| Formula | Space group | Case | experiment | Functional | Remark | Result |
|---|---|---|---|---|---|---|
| ZrSe2 | P-3m1 | - | - | SevenNet-l3i5+D3(BJ) (machine-learned potential) | - | volume 24.7 Å³/atom |
| cubic strontium titanium trioxide | - | +1% uniaxial deformation along [001] | - | r2SCAN+D3(BJ) | - | lowest optical phonon frequency at Γ (imaginary shown as negative) -131.9 1/cm |
| LuBiAl2O6 | R3 | -2.4% biaxial strain in the (0001) plane | - | PBE | - | out-of-plane strain normal to (0001) 1.499 % |
| CdO2Pb | #51 | - | - | vdW-DF-cx | doubtful: it relaxed to a cell whose proportions differ from the given one's by over 8% | theoretical bandgap energy 0.00 eV |
| Cd4SSeTe2 | #156 | (0001) biaxial strain, ε = +0.75% | - | PBE | - | volume 31.9 Å³/atom |
| O6PbRu2Sn | #123 | - | - | r²SCAN | doubtful | net magnetization 0.38 μB/atom |
| CrMg3Mn3O8 | #12 | - | - | PBE+U | - | maximum local spin moment 4.560 μ_B |
| titanium monosilicide | #65 | -1.6% uniaxial deformation along [001] | - | LDA (VWN) | - | N(E) within ~0.2 eV of EF 0.615 states/eV per atom |
| La4O9Y2 | #12 | - | - | r²SCAN | - | conduction-band effective mass 1.22 mₑ |
| stannic selenide | - | two-dimensional structure, +1.5% in-plane biaxial strain | - | PBE | - | energy relative to the unstrained structure 4.247 meV atom⁻¹; mean normal membrane stress (tension positive) 1.040 N/m |
| GeO4Ti | #216 | - | - | PBE | - | theoretical direct band gap 4.287 eV |
| YMg2 | P6/mmm | - | - | PBEsol | - | theoretical bandgap energy 0.00 eV |
| Ge2Sc2O5 | P-3m1 | on the lattice of Ge2Ga2O5 | - | rev-vdW-DF2 | - | avg. NN distance rNN 2.153 Å; average Sc-site bond length (3 nearest neighbors) 1.966 Å |
| zinc blende cadmium(II) selenide | #216 | (001) biaxial strain, ε = +2% | unstrained CdSe (zincblende, F-43m): zone-centre TO phonon = 169 cm⁻¹ (300 K) | bond-order (force field) | without LO-TO splitting | top zone-centre optical mode 222 1/cm |
| La4LuSc3O12 | P-1 | +3% shear strain between [010] and [100] | - | PBE0 | - | theoretical direct band gap 6.619 eV |
| ZrO2 | P42/nmc | - | ZrO2 (monoclinic, P21/c): formation enthalpy = -261.5 kcal/mol (298 K) | MACE-MPA-0+D3(BJ) (machine-learned potential) | - | E_form -3.56 eV per atom |
| CdHgTe3Zn | #44 | (001) biaxial strain, ε = +1.5% | - | r²SCAN | - | theoretical bandgap energy 0.64 eV |
| Fe3Co3Si2 | R3m | - | Fe1.5Co1.5Si (alloy, Fm-3m): saturation moment per atom = 1.405 μB (1.8 K, SQUID magnetometry) | PBE+D2 | - | net magnetization 1.33 μB/atom |
| Al2As3In4N3 | #25 | (001) biaxial strain, ε = -2% | - | PBEsol | - | lattice constant a 3.553 Å; lattice constant b 3.837 Å; unit cell dimension c 16.64 Å; mass density 5.710 g/cm^3; avg. NN distance rNN 2.219 Å; shortest As–neighbor distance in the first coordination shell 2.417 Å |
| PbBi2SnO6 | R32 | at 2.5 GPa | - | PBEsol | - | volume 16.1 Å³/atom |
| Al2As2Mg | #166 | - | - | PBE+D3(BJ) | - | volume 21.3 Å³/atom |
| BiS6Sb3 | #160 | - | - | LDA | - | lowest optical phonon frequency at Γ (imaginary shown as negative) 25.83 1/cm |
| scandium orthotantalate | #65 | - | - | LDA | - | hole effective mass (harmonic mean over directions) 2.022 mₑ |
| SnS2 | - | sheet, +1.5% biaxial strain in its plane | - | PBEsol | - | VBM depth below vacuum 6.87 eV |